Crystal; Symmetry; Case; experimental value; Method; Remark; Result
beta-Mg2SiO4; -; -; volume 9.62 Å³/atom (diffraction); MACE-MPA-0 (machine-learned potential); -; volume 10.0 Å³/atom
AgAl3Bi2Se2; P-4m2; -; -; PET-OMat-S (machine-learned potential); -; volume 29.4 Å³/atom
InGaSe2; P3m1; -; -; MACE-MPA-0+D3(BJ) (machine-learned potential); -; "shear modulus (Hill average) 18.28 GPa; Young's modulus (Hill average) 45.83 GPa; elastic constant C11 76.31 GPa; elastic constant C12 26.90 GPa; elastic constant C13 10.24 GPa; elastic constant C33 45.79 GPa"
BaPbTa2O6; P4/mmm; -1% biaxial strain in the (001) plane; -; PBEsol; -; volume 13.2 Å³/atom
Cd4MgHgSe4Te2; Pmm2; at 4.5 GPa; -; PBEsol; -; volume 27.6 Å³/atom
Ti4InC2O; P-6m2; -; -; HISS; without LO-TO splitting; top optical phonon 698 cm-1
VRh2Ga; I4/mmm; -; -; r2SCAN; -; "lattice constant a 3.974 Å; lattice constant c 6.899 Å; density 9.952 g/cm³; mean distance to the nearest neighbour 2.631 Å"
Sn2Cd2S3Se; Pmm2; -; -; MACE-MPA-0 (machine-learned potential); -; energy of formation -0.39 eV/atom